Computed values

With r2SCAN meta-GGA, we obtain for Mg2NbN3 (C2/c) a volume of 10.4 Å³ per atom.

With r2SCAN meta-GGA, we obtain for Ba4Bi3O11 (Amm2) a volume of 18.3 Å³ per atom.

Calculations on Zn3N2 (Ia-3) with HSE06 hybrid DFT yield a volume of 11.6 Å³ per atom.

Calculations on Ba3Ag3Zn (C2/m) with r2SCAN meta-GGA yield a volume of 33.2 Å³ per atom.

Calculations on Ruddlesden-Popper Sr2TiO4 (I4/mmm) with r2SCAN meta-GGA yield a volume of 13.6 Å³ per atom. When it is measured, the volume is 13.58 Å³/atom (diffraction).

With r2SCAN meta-GGA, we obtain for NbCoGe (F-43m) a volume of 15.2 Å³ per atom.

Calculations on TiGeO4 (Cmmm) with r2SCAN+rVV10 yield a volume of 9.8 Å³ per atom.

Calculations on ErMgPd (P-62m) with r2SCAN meta-GGA yield a volume of 21.0 Å³ per atom.